Computed values

In experiments on unstrained Li (R-3m), the volume is 21.06 Å³/atom (20 K, diffraction). We ran PET-MAD-S 1.6 (machine-learned potential) on Sm-type Li (uniaxial [0001] strain of -1%) and found that its volume per atom is 20.9 Å^3/atom.
We ran BLYP on cobalt nickel germanide (Co3NiGe4) (space group #146) ((0001) in-plane biaxial strain of -0.8%) and found that its volume per atom is 13.8 Å^3/atom.
In the lab, unstrained Sr2GaNbO6 (I4/m) shows a band gap of 3.8 eV (powder, diffuse reflectance). When strontium gallium niobium oxide (Sr2GaNbO6) (space group #123) (+2.4% shear deformation between [100] and [001]) is calculated with PBEsol, the calculated minimum vertical band gap is 1.480 eV.
We ran PBE on MgBiSbSe4 (space group C2/m) (-1% uniaxial strain along [100]) and found that its cell length a is 13.34 angstrom, its lattice parameter b is 4.080 angstrom, its c-axis lattice parameter is 15.92 angstrom, its volumetric mass density is 5.660 g/cm³, its nearest-neighbor distance averaged over all atoms is 2.708 angstrom and its smallest first-neighbour distance of selenium is 2.642 angstrom.
As measured, Cs2AgTaS4 (Fddd) has a volume of 32.40 Å³/atom (diffraction). When cesium silver tantalum sulfide (Cs2AgTaS4) (space group #70) is calculated with PBE, the volume per atom is 34.4 Å^3/atom.
When WO3 (phase not stated) is measured, the band gap is 2.7 eV (indirect, approximate). When cubic WO3 is calculated with PBE, the calculated band gap Eg is 0.65 eV.
We ran HSE06@PBE on Mg7PbSe6Te2 (space group #38) and found that its calculated minimum vertical band gap is 2.581 eV.
When ordered Co2Hf0.5Zr0.5Si2 (space group #12) is calculated with PBE, the electronic DOS in a window of about ±0.2 eV centered on the Fermi energy is 0.544 states/eV per atom.
When strontium ruthenium tin oxide (Sr2RuSnO6) (space group #87) is calculated with PBEsol, the cell length a is 5.580 angstrom, the c-axis lattice parameter is 8.107 angstrom, the volumetric mass density is 6.461 g/cm³, the nearest-neighbor distance averaged over all atoms is 2.105 angstrom, the smallest first-neighbour distance of oxygen is 1.981 angstrom and the longest O bond length in the first coordination shell is 2.072 angstrom.
We ran PBE on Hf2ZrGeO8 (space group #25) (in the Hf2ZrNbO8 lattice) and found that its nearest-neighbor distance averaged over all atoms is 2.033 angstrom and its mean bond length between the Ge site and its 4 nearest neighbours is 2.004 angstrom.
Experimentally, unstrained Al2O3 (C2/m) has a volume of 9.37 Å³/atom (diffraction). When theta-Al2O3 ((001) in-plane biaxial strain of -1%) is calculated with PBE, the volume per atom is 9.5 Å^3/atom.
We ran PBE+D3(BJ) on Bi2Sb2S3Te3 (space group R3m) and found that its ΔHf is -0.31 eV/atom.